Computed values

At the r²SCAN level, AgAlGeS4 (space group I-4) (remark: doubtful) shows a conduction-band effective mass of 1.17 mₑ. According to PET-OMat-S (machine-learned potential), Ag2InSnSb2 (space group R3m) (-0.75% uniaxial strain along [0001]) (remark: without LO-TO splitting) has a highest phonon wavenumber at q = 0 (without LO–TO splitting) of 120 1/cm. At the r²SCANh level, GaB2P3 (space group P3m1, No. 156) shows a volume per atom of 14.2 Å^3/atom. As measured, unstrained ZnS (F-43m) has a highest zone-centre phonon of 277 cm⁻¹ (Raman scattering at room temperature). At the PET-MAD-S 1.6 (machine-learned potential) level, ZnS (space group P3m1, No. 156) ((10-10)-plane biaxial strain: +2%) (remark: without LO-TO splitting) shows a highest phonon wavenumber at q = 0 (without LO–TO splitting) of 332 1/cm. According to HSE, Cd3AsClI2 (space group Pm) (on the lattice of Cd3SbClI2) (remark: without LO-TO splitting) has a highest phonon wavenumber at q = 0 (without LO–TO splitting) of 210 1/cm. At the GW (G₀W₀@r²SCAN) level, orthorhombic BeSiN2 shows a calculated minimum direct energy gap of 7.186 eV. According to GGA-PBEsol, IrMoTaTi (space group F-43m, No. 216) has a ΔH_f of -0.58 eV atom⁻¹. According to HSE06+D3(BJ), TiPt2Se4Te2 (space group P-3m1) has a DOS within ~0.2 eV of E_F of 0.217 states/eV per atom, a spin polarization P close to the Fermi level of 66.10 % and a maximum site-projected spin moment of 0.303 μB. According to r²SCAN, CoTa2 (space group I4/mcm, No. 140) ((001)-plane biaxial strain: -1%) has a lowest q = 0 optical phonon frequency ν_opt (minus sign if imaginary) of 101.0 1/cm. At the LDA level, Ga2B2AsPSb2 (space group C2, No. 5) shows a ΔH_f of 0.06 eV atom⁻¹. According to PET-OMAD-S (machine-learned potential), Ba5CaSi2O2 (space group Imm2) has a volume per atom of 28.0 Å^3/atom. At the SOGGA level, NiVSi (space group P6_3/mmc, No. 194) shows a calculated band-gap energy of 0.00 eV.